With DFT-r2SCAN, we obtain for HfHo3Rh4 (space group P4/mmm) (remark: 4f moments left out) a net magnetization of 0.0 μ_B/atom.

Calculations on CeNiAl (space group P-62m) with DFT-r2SCAN yield a mean atomic volume of 18 A^3/atom.

With r²SCAN+rVV10, we obtain for Cd7CuHg24Se32 (space group Cm) a bulk modulus of 53 GPa.

Calculations on a neutral O vacancy defect (Va_O) in α-O7V2Zn2 with r²SCANh yield a net moment change per monovacancy (ΔM_vac) of 0.00 μB.

With DFT-r2SCAN, we obtain for TmZn2 (space group Imma) a mean atomic volume of 19 A^3/atom. As measured, TmZn2 (Imma) has a volume of 19.50 Å³/atom (diffraction).

With DFT-r2SCAN, we obtain for ErMoB3 (space group P21/m) a mean atomic volume of 11 A^3/atom. Experiment gives it a volume of 11.31 Å³/atom (diffraction).

With DFT-r2SCAN, we obtain for H2NaPd (space group P4/mmm) a modulus of rigidity (G) of 36 GPa and an elastic modulus of 89 GPa.

Calculations on the (114) surface of TaCo2Al5 (space group I4/mmm) (no spin) with DFT-r2SCAN yield a work function φ of 4.7 eV.

Calculations on GeO3Sr (space group P-1) with r²SCAN (on a learned potential's structures, which DFT didn't relax again where its forces were small, with any size correction from that potential's own relaxations) yield an E_m (Cu_i, lowest-barrier path) of 0.684 eV.

Calculations on an O interstitial (O_i) in B1 CdO with the study of a defect (r²SCAN, against HSE06's band edges) yield a ΔE_f of the defect at midgap under optimal growth conditions for its formation of 2.77 eV and an energy to form the interstitial from its elemental reservoir at a mid-gap Fermi level of 1.67 eV.

With DFT-r2SCAN, we obtain for a dilute V impurity in C6Nb5Ti (space group C2/m) a dissolution energy of vanadium of -0.70 eV, a V solution enthalpy at saturation of 0.51 eV and a V solute misfit volume ΔV of -3.7 Å^3.

Calculations on Ag2MgS4Si (space group I-42m) with HSE06+D3 yield a mean atomic volume of 21 A^3/atom.

Calculations on Ti2CO (space group I41/amd) with DFT-r2SCAN yield a formation energy per atom of -1.9 eV per atom.

Calculations on As12NaRh4 (space group Im-3) with DFT-PBEsol yield a modulus of rigidity (G) of 71 GPa and an elastic modulus of 180 GPa.

Calculations on CS16Te7 (space group R-3m) with HSE06+D3 yield a formation energy per atom of 0.4 eV per atom.

Calculations on IrNbNi2 (space group Cmcm) with DFT-r2SCAN yield a formation energy per atom of -0.4 eV per atom.